Computed values

DFT-PBEsol predicts that B20 iron germanide (space group P2_13, no. 198) has an E_form of -0.2 eV/atom. optB88-vdW gives erbium monosilicide (ErSi) (space group Cmcm, no. 63) an E_form of -0.8 eV/atom. r2SCAN0 predicts that karrooite (magnesium dititanate) has a bulk modulus B of 193 GPa. Experiment gives it a bulk modulus of 158 GPa (karrooite (pseudobrookite type), disordered cations, K' fixed at 4, high-pressure X-ray diffraction). vdW-DF-cx predicts that caesium metavanadate (CsVO3) (space group Pbcm, no. 57) has an E_form of -2.5 eV/atom. r2SCAN+rVV10 gives RbCu2VS4 (space group Ama2) an energy of cohesion of 4.27 eV/atom. DFT-r2SCAN gives tongbaite (chrome carbide) an average volume per atom of 9 Å³ per atom. Experimentally, it has a volume of 9.02 Å³/atom (diffraction). HSE06+D3 predicts that wolframite-type manganese molybdate (remark: D3 may have made this false) has a spin moment of manganese of 4.11 μB. rVV10 predicts that ZrPt (space group Cmcm) has an a of 3.467 Å, a b lattice parameter of 10.506 Å and a cell parameter along the c axis of 4.361 Å. BLYP gives CsSmGeSe4 (space group P2_12_12_1, no. 19) an a of 7.082 Å, a b lattice parameter of 7.369 Å and a cell parameter along the c axis of 19.386 Å. In the lab, it shows a = 6.707, b = 7.067, c = 18.334 Å (298 K, diffraction, on the paper's own axes). DFT-r2SCAN gives antifluorite magnesium stannide an a of 6.750 Å. Measurements on Mg2Sn (Fm-3m) find a = 6.765 Å (antifluorite, 298 K). RPBE predicts that L12 FeNi3 has a bulk modulus B of 177 GPa. HSEsol predicts that manganese sulphate (MnSO4) (space group Cmcm, no. 63) has a spin moment of manganese of 4.21 μB. When it is measured, the ordered moment is 4.8 μB (for Mn, at 4.2 K, by neutron diffraction, on a polycrystal). BLYP predicts that BeBr2 (space group Ibam) (remark: it relaxed far from the starting structure) has an E_form of -1.2 eV/atom. Experiment gives it a formation enthalpy of -356 kJ/mol, or -1.23 eV/atom (298 K). r2SCAN+rVV10 gives gadolinium monosilicide (GdSi) (space group Pnma, no. 62) an E_form of -0.9 eV/atom. vdW-DF3-opt2 predicts that perovskite strontium germanate has an E_form of -2.4 eV/atom. PBE+D3 gives rhenium monosilicide (ReSi) (space group P2_13, no. 198) an average volume per atom of 13 Å³ per atom. Measurements on it find a volume of 13.61 Å³/atom (diffraction). DFT-r2SCAN gives beta-NaFeO2-type lithium selenogallate a calculated direct gap E_g^dir of 2.69 eV. As measured, it has a band gap of 3.57 eV. RPBE gives alpha-tungsten carbide a bulk modulus B of 374 GPa. Measurements on it find a bulk modulus of 439 GPa (hexagonal). BLYP predicts that chalcopyrite copper iron sulfide has an a of 5.372 Å and a cell parameter along the c axis of 10.611 Å. Experimentally, it has a = 5.291, c = 10.422 Å (chalcopyrite). revTPSS predicts that yttrium orthoaluminate (YAlO3) (space group Pnma, no. 62) has an average volume per atom of 10 Å³ per atom. Experimentally, YAlO3 (P63/mmc) has a volume of 12.34 Å³/atom (diffraction). MS2 gives magnesium plumbide (Mg2Pb) (space group Fm-3m, no. 225) an elastic stiffness c33 of 68.3 GPa, an elastic stiffness c44 of 28.2 GPa and an elastic stiffness c66 of 28.2 GPa. When it is measured, the C44 is 30.9 GPa. PBE0 predicts that Ba8Sn4S15 (space group Pca2_1, no. 29) has a calculated direct gap E_g^dir of 3.67 eV. As measured, Ba8Sn4S15 (Pca21) has a band gap of 2.31 eV (orthorhombic). PBE+D3 gives Bi2Mo2O9 (space group P2_1/c, no. 14) (remark: D3 may have made this false) a static dielectric constant ε_0 of 32. When it is measured, the static permittivity is 38 (ceramic, at microwave frequency). optB88-vdW predicts that Ag5SbS4 (space group Cmc2_1, no. 36) has an E_form of -0.1 eV/atom. DFT-r2SCAN predicts that galena (lead sulphide) has an energy of cohesion of 3.54 eV/atom. In experiments on it, the cohesive energy is 574.2 kJ/mol (298 K). revPBE predicts that alpha-KLuW has an average volume per atom of 14 Å³ per atom. In the lab, KLuW2O8 (C2/c) shows a volume of 12.78 Å³/atom (293 K, diffraction). vdW-DF-cx predicts that alpha-tin (space group Fd-3m, no. 227) (remark: the same as without the splitting, since it has no polar mode) has a maximum Gamma-point phonon wavenumber with the LO-TO correction of 180 cm^-1. In the lab, it shows a zone-centre LO phonon of 6 THz (α (diamond type)). DFT-HSE06 gives CsTbCdSe3 (space group Cmcm, no. 63) an average volume per atom of 32 Å³ per atom. Measurements on CsTbCdSe3 (Cmcm) find a volume of 31.23 Å³/atom (153 K, diffraction). HSEsol predicts that Ru2TiGe (space group Fm-3m, no. 225) has an E_form of -1.0 eV/atom. vdW-DF2 gives bismuth zinc oxyborate (Bi2ZnB2O7) (space group Pba2, no. 32) an a of 11.118 Å, a b lattice parameter of 11.254 Å and a cell parameter along the c axis of 5.031 Å. As measured, it has a = 10.823, b = 11.016, c = 4.884 Å (293 K, diffraction, on the paper's own axes). BEEF-vdW gives C15 TaCo2 a spin moment of cobalt of 0.44 μB. PBE0 predicts that 2MC-Sb5O7I (on the r2SCAN+rVV10 structure) has a calculated electronic band gap of 4.2 eV. Experimentally, it has an optical gap of 3.3 eV (2MC, single crystal, 298 K, optical absorption edge).